Na2SiTeO6 [R3] by LDA (remark: doubtful) => direction-averaged hole mass mh (harmonic mean) 5.036 m₀
Ag2Al2SSe3 [C2] by MACE-MPA-0 (machine-learned potential) (remark: without LO-TO splitting) => highest-frequency Γ mode without LO–TO splitting 386 cm-1
LuAl [Pm-3m], -1.6% uniaxial strain along [001] by GGA-PBEsol => average volume per atom 20.8 A^3/atom
GaAlB3N5 [R3m] by r²SCAN+D4 (remark: without LO-TO splitting) => highest-frequency Γ mode without LO–TO splitting 1245 cm-1
GaIn4As3P2 [R3m] by GGA-PBEsol => minimum optical phonon frequency ω_min at the Γ point (imaginary modes negative) 33.15 cm-1
ZnCdCu4O6 [Pmm2] by AM05 => average volume per atom 11.0 A^3/atom
W2AlC [P63/mmc] by HSE => DOS near EF (about ±0.2 eV) 0.410 states/eV per atom
W2Se3Te [P3m1], (0001) in-plane biaxial strain of -3% by evGW0@r²SCAN => computed band gap Eg 1.40 eV
CaAl [P63/mmc] by GGA-PBEsol => average volume per atom 29.9 A^3/atom
CsNaMoCl6 [P312] by r²SCAN => minimum optical phonon frequency ω_min at the Γ point (imaginary modes negative) 19.35 cm-1
BaAu2In2 [I4/mmm] by SOGGA => computed band gap Eg 0.00 eV
Cs2AgBiCl6 double perovskite [Fm-3m], (001) in-plane biaxial strain of -0.8% by MACE-MPA-0 (machine-learned potential) => average volume per atom 33.1 A^3/atom; vs experiment: unstrained Cs2AgBiCl6 (Fm-3m): volume = 31.43 Å³/atom (293 K, diffraction)
Mg3ZnO2S2 [C2] by r²SCAN => E_f -1.95 eV atom⁻¹
Al5As4Sb [I-4], +1.6% strain along the [001] axis, no transverse cell relaxation by BLYP => computed band gap Eg 1.64 eV
chalcopyrite CdGeP2 [I-42d], -1% uniaxial strain along [001] by DD-RSH-CAM => computed band gap Eg 1.65 eV; vs experiment: unstrained CdGeP2 (I-42d): band gap = 1.8 eV
Zn5STe4 [R3m] by Stillinger-Weber (force field) => c44 23.16 GPa, Poisson's ratio νH in the Hill approximation 0.329, longitudinal sound velocity vl (polycrystalline) 4.395 km/s, transverse acoustic velocity vT in polycrystalline form 2.218 km/s, Debye characteristic temperature from elastic data 248.3 K